crystal & symmetry & theory & result & expt. \\
\hline
full-Heusler Co2MnSn & - & DFT-PBEsol & lattice constant a 5.900 Å & a = 6 Å (L21, 298 K) \\
β-K3AlF6 & I4/m & revTPSS & lattice constant a 13.443 Å; lattice constant c 8.664 Å & - \\
cubic perovskite cesium calcium chloride & Pm-3m & BEEF-vdW & lattice constant a 5.524 Å & a = 5.399 Å (cubic perovskite, 260 K, neutron powder diffraction) \\
Sm2Ti2O5S2 & I4/mmm & optB88-vdW & lattice constant a 3.826 Å; lattice constant c 23.203 Å & a = 3.819, c = 22.964 Å (diffraction) \\
C16 Zr2Ni & I4/mcm & HSE06+D3 & lattice constant a 6.330 Å; lattice constant c 5.170 Å & a = 6.483, c = 5.267 Å (CuAl2 (C16) type, 298 K) \\
CsCl-type ruthenium aluminide & - & revPBE & lattice constant a 3.017 Å & a = 2.992 Å (quoted from Fleischer et al.) \\
Cu3Au-type PdCu3 & - & DFT-HSE06 & lattice constant a 3.713 Å & a = 3.662 Å (α', ordered Cu3Au type) \\
rhenium(III) chloride & R-3m & vdW-DF3-opt2 & lattice constant a 10.206 Å; lattice constant c 20.182 Å & a = 10.27, c = 20.37 Å \\
orthorhombic BaI2 & Pnma & vdW-DF-cx & lattice constant a 8.778 Å; lattice constant b 5.226 Å; lattice constant c 10.606 Å & a = 8.922, b = 5.304, c = 10.695 Å (quoted from Brackett et al., on the paper's own axes) \\
rock-salt uranium monoxide & - & rev-vdW-DF2 & lattice constant a 4.836 Å & a = 4.92 Å (NaCl type, 298 K) \\
Li2TiGeO5 & P4/nmm & DFT-PBE & lattice constant a 6.653 Å; lattice constant c 4.537 Å & a = 6.611, c = 4.437 Å (X-ray powder diffraction) \\
h-holmium manganite & - & optB88-vdW & lattice constant a 6.091 Å; lattice constant c 11.493 Å & a = 6.136, c = 11.42 Å (hexagonal) \\
rutile stannic oxide & - & r2SCAN+D3 & lattice constant a 4.747 Å; lattice constant c 3.196 Å & a = 4.72, c = 3.16 Å (rutile type) \\
CsLu7S11 & Cmce & SCAN & lattice constant a 15.222 Å; lattice constant b 13.306 Å; lattice constant c 18.718 Å & a = 15.228, b = 13.357, c = 18.777 Å (293 K, diffraction, on the paper's own axes) \\
RbTbSe2 & R-3m & rev-vdW-DF2 & lattice constant a 4.213 Å; lattice constant c 23.709 Å & a = 4.22, c = 23.631 Å (153 K, diffraction) \\
Tl4PbTe3 & I4/mcm & DFT (LDA) & lattice constant a 8.638 Å; lattice constant c 12.847 Å & a = 8.84, c = 13.06 Å (tetragonal) \\
strontium bismuth niobate & Cmc21 & RPBE & lattice constant a 25.666 Å; lattice constant b 5.720 Å; lattice constant c 5.809 Å & a = 25, b = 5.506, c = 5.506 Å (diffraction, on the paper's own axes) \\
potassium trihydrogen selenite & Pbcn & DFT-HSE06 & lattice constant a 16.454 Å; lattice constant b 6.428 Å; lattice constant c 6.442 Å & - \\
chalcopyrite-type zinc tin phosphide & - & optB88-vdW & lattice constant a 5.697 Å; lattice constant c 11.429 Å & a = 5.65, c = 11.3 Å (chalcopyrite, 298 K) \\
neodymium zirconate & Fd-3m & DFT (LDA) & lattice constant a 10.560 Å & a = 10.661 Å (pyrochlore) \\
Cs2Hg6S7 & P42nm & vdW-DF3-opt2 & lattice constant a 14.066 Å; lattice constant c 4.186 Å & a = 14.063, c = 4.189 Å (215 K, diffraction) \\
NaCl-type lanthanum phosphide & - & HSEsol & lattice constant a 6.010 Å & a = 6.035 Å (B1) \\
1T-vanadium diselenide & - & vdW-DF-cx & lattice constant a 3.301 Å; lattice constant c 6.093 Å & a = 3.361, c = 6.101 Å (X-ray diffraction) \\
TmAu2 & I4/mmm & revTPSS & lattice constant a 3.631 Å; lattice constant c 8.899 Å & a = 3.648, c = 8.9 Å (MoSi2 type) \\
alpha-cesium chloride & Pm-3m & MS2 & lattice constant a 4.141 Å & a = 4.11 Å (CsCl type) \\
BaFe2Se3 & Pnma & AM05 & lattice constant a 11.559 Å; lattice constant b 5.306 Å; lattice constant c 8.926 Å & a = 11.883, b = 5.414, c = 9.141 Å (5 K, diffraction, on the paper's own axes) \\
rock-salt LaN & Fm-3m & optB88-vdW & lattice constant a 5.300 Å & a = 5.3 Å (NaCl type) \\
Na2CdGe2Se6 & Cc & revPBE+D3 & lattice constant a 7.434 Å; lattice constant b 13.144 Å; lattice constant c 11.944 Å; cell angle β 98.42 degrees & - \\
C14 ScFe2 & P63/mmc & BLYP & lattice constant a 4.963 Å; lattice constant c 8.130 Å & a = 4.974, c = 8.135 Å (300 K, powder XRD) \\
antifluorite beryllium carbide & - & DFT-HSE06 & lattice constant a 4.312 Å & a = 4.33 Å (CaF2 type) \\
C14 Laves phase NbFe2 & P63/mmc & optB88-vdW & lattice constant a 4.753 Å; lattice constant c 7.855 Å & a = 4.834 Å (MgZn2 type) \\
cesium tetrachloromercurate & Pnma & HSE06+D3 & lattice constant a 9.824 Å; lattice constant b 7.445 Å; lattice constant c 13.206 Å & a = 9.789, b = 7.541, c = 13.418 Å (diffraction, on the paper's own axes) \\